Calculated properties

Calculations on MoCo [#166] with DFT (PBE) (remark: not the ground state) yield a magnetization M of 0.28 μB per atom.

With DFT (PBEsol), we obtain for FeCoNi2B2 [Fmm2] (-1.2% uniaxial strain along [010]) (remark: doubtful) a magnetization M of 0.41 μB per atom.

Calculations on face-centered cubic Co with WC yield a magnetization M of 1.63 μB per atom. As measured, Co (Fm-3m) has a saturation moment per atom of 1.7 μB (fcc, approximate value).

Calculations on IrV2NbO8 [Cmmm] with revPBE yield a magnetization M of 0.13 μB per atom.

Calculations on Mg2CoO3 [#71] with PBE+U yield a magnetization M of 0.00 μB per atom.

With DFT (PBEsol), we obtain for Cr3Nb2WN6 [#65] a magnetization M of 0.54 μB per atom.

Calculations on EuMn6Sn6 [P6/mmm] with PBE+U yield a magnetization M of 0.52 μB per atom.

Calculations on W2VN3 [#12] with LDA (VWN) yield a magnetization M of 0.00 μB per atom.

With DFT (r2SCAN), we obtain for Fe2V4O13 [#69] a magnetization M of 0.53 μB per atom.

With hybrid DFT (HSE06), we obtain for VO2 [#139] (spins ferromagnetic) a magnetization M of 0.33 μB per atom.

With PBE+U, we obtain for Sr4LaV5O15 [C2/m] a magnetization M of 0.16 μB per atom.

Calculations on PdFe [P4/mmm] (on the lattice of NiFe) with DFT (r2SCAN) yield a magnetization M of 1.57 μB per atom. When unstrained PdFe (alloy, Fm-3m) is measured, the saturation moment per atom is 1.685 μB (magnetic induction).

Calculations on CrIn2O4 [#227] with DFT-LDA (remark: not the ground state) yield a magnetization M of 0.00 μB per atom.

Calculations on half-Heusler NiMnSb with AM05 yield a magnetization M of 1.33 μB per atom. When it is measured, the saturation moment per atom is 1.33 μB (C1_b half-Heusler).

With DFT (r2SCAN), we obtain for Sr3MnPtO6 [#167] a magnetization M of 0.00 μB per atom.

With PBE+U, we obtain for Tl5MnO4 [#31] a magnetization M of 0.40 μB per atom.